Calculated properties

AM05 run on lead tin mercury selenide (Pb2SnHg2Se5) (R3m) finished: electronic density of states near the Fermi level (within about 0.2 eV) = 0.127 states/eV per atom
PET-OMat-S (machine-learned potential) run on V5Mo2 intermetallic (I4/mmm) (remark: without LO-TO splitting) finished: top zone-centre optical mode = 273 cm⁻¹
DFT-r2SCAN run on Hg2CdSeTe2 (P3m1) finished: G_Hill = 13.63 GPa, Hill Young's modulus EH = 36.99 GPa, stiffness matrix element C11 = 66.25 GPa, stiffness matrix element C12 = 34.83 GPa, stiffness matrix element C13 = 29.25 GPa, stiffness matrix element C33 = 69.35 GPa
PET-OMat-S (machine-learned potential) run on ε-Ti2N (P42/mnm), -3% uniaxial strain along [001] finished: average volume per atom = 12 Å^3/atom [experimental value: unstrained Ti2N (P42/mnm): volume = 12.37 Å³/atom (diffraction)]